Computed values

crystal  symmetry  system  experiment  functional  remark  volume [Å³/atom]
cristobalite-type GeO2  P4_12_12  -  GeO2 (P42/mnm): volume = 9.23 Å³/atom (diffraction)  DFT-PBEsol  -  14.9
Sr2CoMoO6  Fm-3m  at 4.5 GPa  -  DFT-PBE  -  12.1
Se  Pm-3m  started as R-3m  Se (P21/c): volume = 29.81 Å³/atom (299 K, diffraction)  r²SCAN+D4  -  22.0
Mo2W5  I4/mmm  -1.2% biaxial strain in the (001) plane  -  PET-MAD-S 1.6 (machine-learned potential)  -  15.7
SiGe3O8  C2  +3% uniaxial strain along [100]  -  DFT-PBEsol  -  15.0
MoSnW2Se4Te4  Cm  +2% biaxial strain in the (100) plane  -  rev-vdW-DF2  -  25.4
AlB3N4  C2/m  -  -  rev-vdW-DF2  -  9.8
GaInO3  R3c  +3% uniaxial strain along [0001]  unstrained GaInO3 (P63/mmc): volume = 11.42 Å³/atom (diffraction)  DFT-r2SCAN  -  11.2
Zn4CdSSe4  R3m  +0.75% uniaxial strain along [0001]  -  DFT-PBE  -  24.1
Nb5HfN6  C2/m  -2.4% uniaxial strain along [100]  -  DFT-r2SCAN  -  10.8
CoMn3DyC  P6/mmm  -  -  DFT-PBE  -  12.9
monoclinic NaOH  -  -  volume = 10.98 Å³/atom (diffraction)  DFT-PBEsol  -  10.5
Mg2ZnO3  P-3m1  -3% uniaxial strain along [0001]  -  SevenNet-0 (machine-learned potential)  -  9.7
HfTaNb2Si8  Imm2  -  -  MACE-MPA-0 (machine-learned potential)  -  15.2
SnGe2Si2  R3m  at 1 GPa  -  PET-OMat-S (machine-learned potential)  -  24.3
Ta3Ti2C5  C2/m  -  -  DFT-PBE  -  10.8
GaAlAs2  P3m1  -  -  PET-OMAD-S+D3(BJ) (machine-learned potential)  -  22.1
Sr2N  R-3m  -  -  PET-MAD-S 1.6 (machine-learned potential)  -  29.3
PdCo3GeSi3  R3  -  -  PET-OMat-S (machine-learned potential)  -  12.1
Sc5Al3N8  P2/m  -  -  DFT-PBE  -  10.4
Ga4N3As  P3m1  -  -  PET-MAD-S 1.6 (machine-learned potential)  -  13.7
AlTi4N3 MAX phase  -  +1% biaxial strain in the (0001) plane  unstrained AlTi4N3 (P63/mmc): volume = 11.33 Å³/atom (diffraction)  PET-OMAD-S+D3(BJ) (machine-learned potential)  -  10.8
BeIBr  Ima2  -3.6% biaxial strain in the (001) plane  -  r²SCAN+D3(BJ)  -  29.8
ZrTi4N5  R-3m  -  -  LAK  -  10.3
Cs2Te  Fm-3m  -  -  DFT (LDA)  -  53.0
Ti  Fm-3m  -  Ti (P63/mmc): volume = 17.64 Å³/atom (diffraction)  DFT-PBEsol  -  16.7
Ga4In4SSe7  P3m1  -  -  SevenNet-l3i5+D3(BJ) (machine-learned potential)  -  26.8
W2Mo2Se7Te  Pm  +0.75% biaxial strain in the (100) plane  -  rev-vdW-DF2  -  21.5
InAl2AsP2  Cm  -  -  PET-OMAD-S (machine-learned potential)  -  22.7
Ge4SSe7  C2  +1% biaxial strain in the (010) plane  -  PET-OMat-S+D3(BJ) (machine-learned potential)  doubtful: it relaxed to a cell whose proportions differ from the given one's by over 8%  26.0
zinc blende BP  F-43m  -1.5% biaxial strain in the (001) plane  unstrained BP (F-43m): volume = 11.68 Å³/atom (diffraction)  MACE-MPA-0 (machine-learned potential)  -  11.4
ZnHgTe2  P6_3mc  -  -  AM05  -  32.0